band alignment in G0W0 (on r²SCAN's bands) predicts that the MoMgS₄ (001) surface (C2/m) has an ionisation potential of the most stable crystal face from one-shot GW of 7.31 eV and a G0W0 electron affinity of 5.37 eV.
r²SCAN predicts that ordered ZrSiTe₀.₅Se₀.₅ (P4mm) has an E_form of -1.04 eV atom⁻¹.
r²SCAN predicts that Mo₂W₃Nb (Imma) has a magnetization M of 0.00 μ_B/atom.
r²SCAN predicts that Na3LiAl4Te8 (P-4) has a D_calc of 3.76 g/cm³, an energy relative to competing phases of 12 meV atom⁻¹ and an atomization energy per atom of 3.16 eV atom⁻¹.
r²SCAN predicts that Sc2MgN (P63/mmc) has an E_form of -1.07 eV atom⁻¹.
r²SCAN gives ZrSc₃N₃ (I4̄3m) a magnetization M of 0.00 μ_B/atom.
r²SCAN predicts that Hf₂LaNaO₆ (Pmn2₁) has a rigidity modulus of 88 GPa and a Young's modulus (Y) of 224 GPa.
r²SCAN predicts that the Al₂GeSe (110) surface (Pna2₁) has an ionization potential of 4.69 eV.
HSEsol gives Al₇NiAg₇SiTe₁₆ (P2) an atomic volume of 29.5 Å³/atom.
r²SCAN predicts that AlTl₂F₅ (P4/mmm) has an electronic contribution to the dielectric constant from r2SCAN of 2.64.
r²SCAN gives IrK₄O₅ (I4) a rigidity modulus of 17 GPa and a Young's modulus (Y) of 43 GPa.
r²SCAN predicts that WCuCsTe₄ (I4̄) has a magnetization M of 0.00 μ_B/atom.
r²SCAN gives Rh₂HgS₄ (P2/m) a K_0 of 52 GPa.
r²SCAN+rVV10 predicts that AlMgSbTe (Pmn2₁) has a K_0 of 46 GPa.
HSE gives AlKAs₄ (Pnma) a magnetization M of 0.00 μ_B/atom.
GGA-PBEsol predicts that Ru₂PS₃ (P2₁) has a magnetization M of 0.00 μ_B/atom.
r²SCAN gives Ti6TlB11 (Pmmn) (remark: the magnetic order is undecided) a maximum local magnetic moment of 0.19 μB, a volume magnetization μ_0M of 0.01 T, an absolute spin polarisation at the Fermi level of 10 % and an E(lowest non-FM order) − E(FM) of 0.0 meV per magnetic atom.
r²SCAN predicts that Hf₂ScNaS₆ (C2/m) has a K_0 of 31 GPa.
r²SCAN gives Cu₄BaSe₂S (Cmcm) an atomic volume of 19.4 Å³/atom.
r²SCAN predicts that Co₃W₂Si (P6₃/mmc) (remark: the magnetic order is undecided) has a maximum local magnetic moment of 0.23 μB, a volume magnetization μ_0M of 0.13 T, an absolute spin polarisation at the Fermi level of 16 % and an E(lowest non-FM order) − E(FM) of 3 meV per magnetic atom.
GGA-PBEsol predicts that OsHfBa₂O₆ (Fm3̄m) has a rigidity modulus of 98 GPa and a Young's modulus (Y) of 249 GPa.
G0W0 with spin-orbit coupling predicts that strontium fluorosilicate (R3̄) has a calculated E_gap of 12.95 eV.
r²SCAN+rVV10, without spin-orbit coupling, averaged at 300 K, over all directions gives AlAgCs₂F₆ (Fm3̄m) an avg. m_h* of 11.09 mₑ.
r²SCAN predicts that cadmium thiogallate (CdGa₂S₄) has an atomic volume of 22.8 Å³/atom. Experiment gives it a volume of 22.37 Å³/atom (diffraction).
r²SCAN+rVV10 predicts that RuPtSbTe₃ (P2₁) has a rigidity modulus of 62 GPa and a Young's modulus (Y) of 158 GPa.
r²SCAN predicts that cadmium diphosphide (Pna2₁) has a rigidity modulus of 30 GPa and a Young's modulus (Y) of 78 GPa.
r²SCAN gives CmBO₃ (R3̄c) a K_0 of 135 GPa.
r²SCAN+rVV10 gives ZrGeTe (P4/nmm) (no spin) an E_form of -0.92 eV atom⁻¹.
r²SCAN gives the PdBeI₄ (110) surface (Ibam) an ionization potential of 6.21 eV.
r²SCAN predicts that the In₅Zn₃Sr₂ (120) surface (Ibam) has a specific surface energy of 0.71 J m⁻².
r²SCAN predicts that Zr₆O₂N (P3̄1m) has a K_0 of 173 GPa.
r²SCAN predicts that ZnBaGe (P6̄m2) has a mean energy for a set of vacant lattice sites of 1.71 eV.